Calculated properties

orthorhombic MoSi2 (Pnma) by r2SCAN meta-GGA => computed Eg 0.00 eV
Ca2V2O7 (P-1) by HSE06 hybrid DFT => computed Eg 4.56 eV; vs measured: band gap 2.67 eV (powder, UV-visible absorption edge)
Li11RhMo6O24 (P1) by HSE06 hybrid DFT => computed Eg 2.76 eV
Cs2K2Mg3F10 (I4/mmm) by HSE06 hybrid DFT => computed Eg 8.83 eV